## CPb3 (No. 59)
OFR2 results
calculated energy gap: 0.00 eV

## niobium tungsten carbide Nb2W5C7 (No. 187), N substitutional on C (NC) (site 2 of 4), 3.57% N
r2SCAN+SOC results
N(E) within ~0.4 eV of E_F: 0.296 states/eV per atom

## S3TeZn4 (No. 38), As substitutional on Te (AsTe), 1 in 4
r2SCAN results
calculated widest DOS gap near the Fermi level E_F: 0.975 eV
calculated E_gap (HOMO-LUMO): 0.000 eV

## magnesium cadmium mercury sulfide MgCdHgS3 (No. 44), (010) surface, 4.1 Å film
MS-PBEl results
remark: doubtful: it includes the strain energy of another functional's geometry
surface energy: 0.25 J m-2

## antiferrodistortive strontium titanate, Ge substitutional on Ti (GeTi), 1 in 8
SOGGA results
substitution energy: 4.15 eV

## alpha-sodium metavanadate (No. 15), F substitutional on O (F_{O}) (2-fold site), 1 in 24
HSE06 results
calculated widest DOS gap near the Fermi level E_F: 2.375 eV
calculated E_gap (HOMO-LUMO): 2.375 eV
M_tot per cell: 1 μ_B
largest local spin magnetic moment μ_spin: 0.740 μ_B
experimental value: undoped NaVO3 (C2/c): band gap = 3.1 eV (powder, 295 K, diffuse reflectance)

## CaLaIrCu (Amm2)
r2SCAN results
formation energy per atom: -0.45 eV atom⁻¹

## rock-salt YN (Fm-3m), La substituting for Y, 1 in 27
HSE06 results
substitution energy: 1.45 eV

## erbium titanium germanide ErTiGe (No. 129), (100) surface, 4.0 Å film
PBEsol results
N(E) within ~0.2 eV of E_F: 3.173 states/eV per atom
spin polarisation in the vicinity of the Fermi level: -67.48 %
largest local spin magnetic moment μ_spin: 2.447 μ_B

## 2H-CuAlO2 (P63/mmc), Co substituting for Cu, 1 in 8
SCAN0 results
remark: doubtful: the cell isn't fully relaxed
calculated widest DOS gap near the Fermi level E_F: 3.751 eV
calculated E_gap (HOMO-LUMO): 3.751 eV
M_tot per cell: 2 μ_B
largest local spin magnetic moment μ_spin: 2.046 μ_B

## platinum telluride Pt2Te3 (No. 166), Ni substitutional on Pt (NiPt) (next to 6 Te), 1 in 16
N12 results
N(E) within ~0.4 eV of E_F: 0.401 states/eV per atom

## chalcopyrite-type zinc germanium phosphide, Si substitutional on Zn (SiZn), 1 in 8
PBEsol results
remark: doubtful
substitution energy: 1.61 eV

## (100)-oriented Cd6SSe4Te surface (No. 5), 12.9 Å film
HSE06 results
surface energy: 0.30 J m-2

## Ge2N8Si3Zr (No. 44), C substitutional on N (CN) (next to 1 Ge and 3 Si), 1 in 16
PBEsol results
M_tot per cell: 0.973 μ_B
largest local spin magnetic moment μ_spin: 0.243 μ_B

## Hf3Ru2Ni (P4/mmm), (110) surface, 11.3 Å film
optPBE-vdW results
remark: doubtful: it includes the strain energy of another functional's geometry
surface energy: 2.05 J m-2

## Hg3Te2S (C2)
r2SCAN results
effective mass of electrons: 0.38 m0